{"formula": "double perovskite LiLa2NbO6", "xc": "MS2", "computed direct band gap [eV]": 3.853}
{"formula": "MgZn3Hg2Te6", "sg": "C2", "case": "-1.6% biaxial strain parallel to (001)", "xc": "r2SCAN", "computed direct band gap [eV]": 1.120}
{"formula": "Cu2ZnSiS4", "sg": "Pc", "xc": "PBEsol", "computed direct band gap [eV]": 1.685, "experiment": "Cu2ZnSiS4 (wurtz-stannite, Pmn21): smallest direct gap = 3.32 eV (300 K)"}
{"formula": "YHCl2", "sg": "P6_3/mmc", "case": "+1% uniaxial strain parallel to [1-100]", "xc": "DD-RSH-CAM", "computed direct band gap [eV]": 6.580}
{"formula": "In6AlAs6P", "sg": "R3m", "case": "-2% biaxial strain parallel to (0001)", "xc": "PBEsol", "remark": "doubtful: the gap is so narrow that the bands may be crossed or inverted", "computed direct band gap [eV]": 0.073}
{"formula": "Zn6SSeTe4", "sg": "Cm", "xc": "GW (G0W0@r²SCAN)", "computed direct band gap [eV]": 2.314}
{"formula": "CsRb2ReO4", "sg": "I-42m", "xc": "HSE06", "computed direct band gap [eV]": 3.240}
{"formula": "SnMgSe2", "sg": "Pmc2_1", "xc": "HSE06", "computed direct band gap [eV]": 2.584}
{"formula": "Li2Lu2Pd2PbSi", "sg": "R3m", "xc": "HSE06", "computed direct band gap [eV]": 1.039, "harmonic mean of the directional hole effective masses [mₑ]": 0.179}
{"formula": "SnB2TiO6", "sg": "R-3", "xc": "AM05", "computed direct band gap [eV]": 2.100}
{"formula": "MgHfN2", "sg": "P3m1", "case": "-1% biaxial strain in the (11-20) plane", "xc": "PBEsol", "computed direct band gap [eV]": 3.160}
{"formula": "selenium monosulfide", "sg": "P1", "xc": "DSH", "computed direct band gap [eV]": 3.329}
{"formula": "Li2MgBeN2", "sg": "R3m", "xc": "HSE06", "computed direct band gap [eV]": 4.213, "harmonic mean of the directional hole effective masses [mₑ]": 0.741}
{"formula": "CB4Cl6O", "sg": "R3m", "case": "strained +1.5% in shear between [11-20] and [0001]", "xc": "rVV10", "computed direct band gap [eV]": 3.992}
{"formula": "xenon", "sg": "Im-3m", "case": "external pressure of 2 GPa", "xc": "HSE06+D3", "computed direct band gap [eV]": 7.513, "experiment": "Xe (fcc, Fm-3m) at ambient pressure: band gap = 9.3 eV"}
{"formula": "orthorhombic magnesium silicon nitride", "xc": "WC", "computed direct band gap [eV]": 4.565, "experiment": "MgSiN2 (Pna21): smallest direct gap = 6.35 eV (film, optical transmittance)"}